- AgAl3 (P4/mmm): PET-OMAD-S (machine-learned potential) volume 16.1 Å³ per atom
- alpha-quartz SiO2 (P3121), +1.5% biaxial strain in the (0001) plane: GGA-PBEsol (remark: without LO-TO splitting) highest zone-center phonon 1145 cm⁻¹; vs expt.: unstrained SiO2 (P3221): highest zone-centre phonon 1157 cm⁻¹ (1.5 K, infrared reflectivity fit)
- β-SiC: DFT-LDA volume 10.1 Å³ per atom; vs expt.: volume 10.35 Å³/atom (diffraction)
- Li7Mg (P-6m2): GGA-PBE volume 19.9 Å³ per atom